formula & space group & case & measured & theory & result \\
\hline
C9H6FNO3Te & P-1 & - & - & DFT-LDA & calculated smallest direct gap 0.886 eV \\
SrCd2As2 & P-3m1 & +1.6% uniaxial strain along [0001] & - & HSE06@PBE & calculated smallest direct gap 0.739 eV \\
Mg$_2$Zn$_2$Se$_3$Te & C2, monoclinic & - & - & PBE0 & calculated smallest direct gap 3.409 eV \\
β-GaSe & - & ε_[0001] = -1%, uniaxial & unstrained GaSe (P63/mmc): smallest direct gap = 1.97 eV (powder, diffuse reflectance) & B3LYP & calculated smallest direct gap 2.128 eV; median energy of the optical transitions 5.927 eV \\
Pb$_2$MgSbBi & Cmc2$_1$, orthorhombic & - & - & r2SCAN meta-GGA & calculated smallest direct gap 0.465 eV \\
2H-CuGaO$_2$ & P6$_3$/mmc, hexagonal & - & CuGaO2 (Pna21): band gap = 1.47 eV (powder, diffuse reflectance absorption edge) & WC & calculated smallest direct gap 1.620 eV \\
C4H4Br2 & P-1 & - & - & DD-RSH-CAM & calculated smallest direct gap 5.581 eV \\
Cu$_4$I$_3$Cl & P$\bar{4}$3m, cubic & (001) biaxial strain, ε = -0.5% & - & DFT (PBEsol) & calculated smallest direct gap 0.896 eV \\
MoF$_6$ & P$\bar{3}$1m, trigonal & - & - & EV93 & calculated smallest direct gap 4.125 eV \\
PbCd3S4 & Pm & +0.75% biaxial strain in the (001) plane & - & HSE06 hybrid DFT & calculated smallest direct gap 2.631 eV; hole mass (harmonic mean over directions) 0.802 m_e; energy relative to the unstrained cell 0.471 meV/atom; mean in-plane stress, positive in tension 0.437 GPa \\
C5Cl3MnO5Sn & P21/c & - & - & HSE06 hybrid DFT & calculated smallest direct gap 4.693 eV \\
C$_5$H$_5$NTe$_3$ & P$\bar{1}$, triclinic & - & - & PBE0-1/3 & calculated smallest direct gap 1.848 eV \\
C$_8$H$_9$NSe & P$\bar{1}$, triclinic & - & - & GW (G0W0@r²SCAN) & calculated smallest direct gap 4.256 eV \\
MgLi$_2$SnS$_4$ & P$\bar{4}$2m, tetragonal & - & - & HSE06 hybrid DFT & calculated smallest direct gap 2.987 eV; hole mass (harmonic mean over directions) 0.766 m_e \\
Al$_2$PSb & P3m1, trigonal & at the lattice parameters of Ga$_2$PSb & - & HSE06 hybrid DFT & calculated smallest direct gap 0.951 eV \\
In$_3$GaAs$_4$ & Amm2, orthorhombic & (001) biaxial strain, ε = +1.5% & unstrained In3GaAs4 (alloy, F-43m): band gap = 0.57 eV (13 K, photoluminescence) & HSE06 hybrid DFT & calculated smallest direct gap 0.355 eV; energy relative to the unstrained cell 5.231 meV/atom; mean in-plane stress, positive in tension 1.785 GPa \\